DFT results

HISS predicts that Al₆Zn₆ScY₂ [Fmmm] (-1.2% uniaxial strain along [001]) has a calculated band gap of 0.00 eV.
WC gives TaCs₂Br₆ [Fm-3m] (remark: without LO-TO splitting) a top optical phonon of 210 cm⁻¹.
DFT-LDA gives NpPd2Si2 [I4/mmm] (+3.6% biaxial strain in the (110) plane) (remark: not the ground state) a calculated band gap of 0.00 eV.
GGA-PBEsol predicts that ZrSnGe₂O₈ [P-42m] has a mean electron mass of 0.23 electron masses.
HSE predicts that RuWO5 [C2/c] has a net moment of 0.00 μB per atom.
vdW-DF-cx gives HfSc₂Ba₃O₉ [P-3m1] (-1% biaxial strain in the (0001) plane) a volume of 14.3 Å³ per atom.
GGA-PBEsol predicts that BiTi₇ [I4/mmm] has a calculated band gap of 0.00 eV.
DFT-LDA predicts that NaCl-type NpP has a calculated band gap of 0.00 eV.
PET-OMAD-S (machine-learned potential) predicts that TaTl₂SBr₅ [I4mm] has a lowest optical phonon at the zone centre (negative if imaginary) of -36.33 cm⁻¹.
HSE gives Cs2LiRhF6 [Fm-3m] an onset of strong absorption (10 per μm) of 7.146 eV, a reflectance at 589 nm of 5.215 %, a refractive index at 589 nm of 1.592, an extinction coefficient at 589 nm of 0.000, a refractive index at 193 nm of 1.830 and an extinction coefficient at 193 nm of 0.000.
optPBE-vdW gives Zn₂Ag₂Sr₃As₄ [P-3m1] (on the lattice of Sr3Ag2Zn2P4) a density of states within about 0.4 eV of the Fermi level of 0.091 states/eV per atom.
PET-OMAD-S (machine-learned potential) predicts that GaTa₂Si [P6₃/mmc] has a volume of 17.1 Å³ per atom.
Experimentally, CClN (Pmmn) has a volume of 21.63 Å³/atom (diffraction). DFT-LDA gives CClN [I4mm] a volume of 20.4 Å³ per atom.
SevenNet-0 (machine-learned potential) predicts that Ag4Zn2TiGeTe8 [C2] has a lowest optical phonon at the zone centre (negative if imaginary) of 21.93 cm⁻¹.
HSE predicts that Al₅IrHf₂ [C2/m] (on the lattice of Ti2IrAl5) has a calculated band gap of 0.00 eV.
r²SCAN gives Mg₄Pd₂Y₃ [C2/m] a calculated band gap of 0.00 eV.